DFT results

Task: estimate the r²SCAN result for CeYPdSe3 in Cmcm, #63.
Answer: atomic volume 23.4 A^3/atom

Task: estimate the r²SCAN result for CaY2O4 in Pnma, #62.
Answer: atomic volume 13.8 A^3/atom

Task: estimate the r²SCAN result for 12L-perovskite Ba4GdIr3O12.
Answer: atomic volume 14.8 A^3/atom

Task: estimate the r²SCAN result for Ca4PdAu in P4/mmm, #123.
Answer: atomic volume 29.9 A^3/atom

Q: What does r²SCAN give for Lu2TlC in P6_3/mmc, #194?
A: The atomic volume is 21.0 A^3/atom.

Task: estimate the r²SCAN result for Ba5Sr6 in Immm, #71.
Answer: atomic volume 63.0 A^3/atom

Q: What does r²SCAN give for Hf5Sb in C2/m, #12?
A: The atomic volume is 21.9 A^3/atom.

Q: What does r²SCAN+rVV10 give for Ba4PI3 in Cmmm?
A: The atomic volume is 40.5 A^3/atom.

Task: estimate the r²SCAN+U result for AcNiPuO6 in P312, #149.
Answer: atomic volume 14.8 A^3/atom

Task: estimate the r²SCAN result for Y2Co2In in Cmmm, #65.
Answer: atomic volume 21.1 A^3/atom

Task: estimate the r²SCAN result for Ba2AlNbS6 in R-3m.
Answer: atomic volume 23.1 A^3/atom

Task: estimate the r²SCAN result for K4BaH6 in Cmcm, #63.
Answer: atomic volume 22.1 A^3/atom

Task: estimate the r²SCAN result for TiMnFe2 in P4/mmm, #123.
Answer: atomic volume 13.2 A^3/atom

Q: What does r²SCAN+rVV10 give for K4AsH in C2/c, #15?
A: The atomic volume is 36.2 A^3/atom.

Task: estimate the r²SCAN+rVV10 result for CsKMgCl4 in P2_1/m, #11.
Answer: atomic volume 30.5 A^3/atom

Q: What does r²SCAN give for CaMgPdAg in F-43m, #216?
A: The atomic volume is 20.1 A^3/atom.

Q: What does r²SCAN give for MgScAlS4 in Imma, #74?
A: The atomic volume is 20.0 A^3/atom.

Q: What does r²SCAN+rVV10 give for AuF in Pnma, #62?
A: The atomic volume is 14.6 A^3/atom.

Q: What does r²SCAN+U give for Rb2UBr6 in Fm-3m, #225?
A: The atomic volume is 37.4 A^3/atom.

Task: estimate the r²SCAN+rVV10 result for C17H15BrO2S in P-1, #2.
Answer: atomic volume 9.8 A^3/atom

Q: What does r²SCAN give for Ho2RhSi3 in P6_3/mmc, #194?
A: The atomic volume is 18.6 A^3/atom.
Experiment gives Ho2RhSi3 (P-62c) a volume of 18.41 Å³/atom (diffraction).

Task: estimate the r²SCAN result for BaSrAuGe3 in Fmmm, #69.
Answer: atomic volume 26.6 A^3/atom

Q: What does r²SCAN give for Na3U2NpS6 in C2/m, #12?
A: The atomic volume is 23.9 A^3/atom.

Task: estimate the r²SCAN+U result for KSrNpBr6 in P-31c.
Answer: atomic volume 39.9 A^3/atom